Calculated properties

Formula, Symmetry, System, Theory, Bulk modulus [GPa], observed
IrRu7, Fm-3m, -, SevenNet-0 (machine-learned potential), 281, -
AuLi4, I4/m, -, r2SCAN meta-GGA, 30, -
Sc4SnTe3, Pm-3m, -, MACE-MPA-0 (machine-learned potential), 58, -
Ir8Li3MgGe4, I4/mmm, -, DFT (PBEsol), 193, -
TiAuIn2, P4/mmm, -, MACE-MPA-0 (machine-learned potential), 89, -
CuInTe2, Pmn21, -, DFT (PBEsol), 49, CuInTe2 (I-42d): bulk modulus 45 GPa (at room temperature)
Ru2VO6, P42/mnm, -, r2SCAN meta-GGA, 278, -
PdSe, P63/mmc, -, r2SCAN meta-GGA, 122, -
W3Pt, Pm-3n, on the lattice of V3Pt, DFT (PBEsol), 578, -
Ba2SnO2S2, P21/m, -, MACE-MPA-0 (machine-learned potential), 35, -
LaErNi4Ga2, P-6m2, -, PET-OMat-S (machine-learned potential), 88, -
Cs3Ag2I, P4/mmm, -, MACE-MPA-0+D3(BJ) (machine-learned potential), 11, -
WPd8, I4/mmm, with the lattice vectors of WRu8, r2SCAN meta-GGA, 301, -
SrCuO2, Cmmm, -, MACE-MPA-0 (machine-learned potential), 84, -
Fe5Co2Ni5, C2/m, -, DFT (PBEsol), 217, -
TaNbInSi, P-3m1, -, DFT (PBEsol), 132, -